DFT results

At the PBE+D3(BJ) level, Sb2Te3 (space group Pnma) (-1.2% uniaxial strain parallel to [001]) shows a volume of 31.6 Å³/atom. When unstrained Sb2Te3 (R-3m) is measured, the volume is 31.24 Å³/atom (diffraction). At the rev-vdW-DF2 level, WMoSb2Cl2 (space group P-6m2) shows a volume of 21.1 Å³/atom. At the PET-MAD-S 1.6 (machine-learned potential) level, Cl3PY2 (space group P4/mmm) ((100) biaxial strain, ε = -3%) shows a volume of 25.7 Å³/atom. At the BKS (force field) level, orthorhombic tridymite (O2Si) (space group C222_1) shows a volume of 14.8 Å³/atom. As measured, it has a volume of 15.08 Å³/atom (diffraction).